NbVMn2 (P4/mmm) by HSE (remark: doubtful: it includes the strain energy of another functional's geometry) -> ΔE_f 0.53 eV atom⁻¹
As2Ba3BiNa3, film, in (10-10) orientation,, about 7 Å thick (on the ordered crystal's own axes) by DFT-LDA -> ionization potential 2.52 eV
CuAl2-type FeSn2, Nb_{Fe} center, 1 in 8 by GGA-PBEsol (remark: not the ground state) -> density of states within about 0.4 eV of the Fermi energy 0.650 states/eV per atom, spin polarization near the Fermi level -26.85 %, net spin magnetisation per cell 9.49 μB, largest on-site spin moment 1.777 μB
α-As2Te3 (C2/m, no. 12), Zn_{As} center (6-fold site), 1 in 12 by r2SCAN+rVV10 (remark: doubtful) -> substitutional energy -0.15 eV
GaRuU (P-62m, no. 189), (10-10) facet, 17.4 Å film by DFT-LDA -> net magnetic moment μ 0.46 Bohr magnetons per atom
orthorhombic InLaO3, Re_{In} center, 12.5% Re by GGA-PBEsol -> net spin magnetisation per cell 2 μB, largest on-site spin moment 1.099 μB
AgMo4Pt3 (Cmm2, no. 35), Mo_{Ag}× center, 32-atom cell, from the pure elements by GGA-PBEsol -> ΔE_f -1.24 eV
AlInPSb (P21/m, no. 11), In_{Al}× center, 32-atom cell, from the pure elements by DFT-LDA (remark: doubtful: it includes the strain energy of another functional's geometry) -> ΔE_f 0.71 eV
Ba2FeO6Sr (I4/m, no. 87) by HSE -> calculated bandgap energy 0.00 eV
ScPd3Au3 (R-3), (0001) surface, 9.3 Å film by v2-sregTM -> work function 4.84 eV
Ge3La2Rh4Zn (P-4m2, no. 115) by GGA-PBEsol -> density of states within about 0.4 eV of the Fermi energy 0.608 states/eV per atom
UPt3 (P63/mmc) by rVV10 -> density of states within about 0.2 eV of the Fermi energy 1.286 states/eV per atom, spin polarization near the Fermi level 74.28 %, largest on-site spin moment 1.540 μB; vs experiment: ordered moment 0.02 μB (for U, neutron scattering)
Pd5Zn4Al (P4/mmm), (110) surface, 4.4 Å film by r2SCAN+SOC -> work function 4.58 eV
Ni3PtSb4Sr2 (P-4m2, no. 115), Pt_{Sb}× center (site 2 of 3), 30-atom cell by optB88-vdW -> density of states within about 0.4 eV of the Fermi energy 0.613 states/eV per atom
As2Hg (P-3m1, no. 164), (10-11) facet, 13.9 Å film by GGA-PBEsol -> mean NN distance 2.633 Å, film thickness measured between the outermost atomic centers 13.41 Å, shortest interatomic distance d_min 2.484 Å
As2BeCs4 (R-3m, no. 166) by PBE0+SOC -> VRH shear modulus G 6.08 GPa, Young's modulus (Voigt–Reuss–Hill average) 15.84 GPa, C11 22.53 GPa, C12 10.68 GPa, C13 5.57 GPa, C33 32.12 GPa
BiIn3Te6 (P21/m, no. 11), atomically thin sheet, 1 layer by r²SCAN -> ionization potential 4.59 eV
Br2Li4NNa (R-3m, no. 166), (11-20) facet, 9.5 Å film by GGA-PBEsol -> ionization potential 3.42 eV
Fe4CoGa2 (R-3m), Os substituting for Fe (next to 3 Co, 7 Fe and 4 Ga), 1 in 16 by HSE (remark: doubtful) -> net spin magnetisation per cell 48.78 μB
Ag2CuMg (I-4m2, no. 119), (100) facet, 5.9 Å film by HSE (remark: doubtful: it includes the strain energy of another functional's geometry) -> surface energy γ 0.98 J/m2
CNb2Sb (R-3m, no. 166), (11-20) facet, 9.8 Å film by r2SCAN+SOC (remark: doubtful: it includes the strain energy of another functional's geometry) -> surface energy γ 1.90 J/m2
Ge6MgNi6 (P6/mmm, no. 191), (10-11) facet, 3.8 Å film by r2SCAN+rVV10 -> work function 4.71 eV
BeCd2SeTe2 (I-4m2, no. 119), (100) facet, 10.6 Å film by r2SCAN+D3(BJ) -> conduction band minimum below the vacuum level 3.66 eV
NbSe8TaTi2 (Cm, no. 8) by PET-OMAD-S (machine-learned potential) -> compression modulus 47 GPa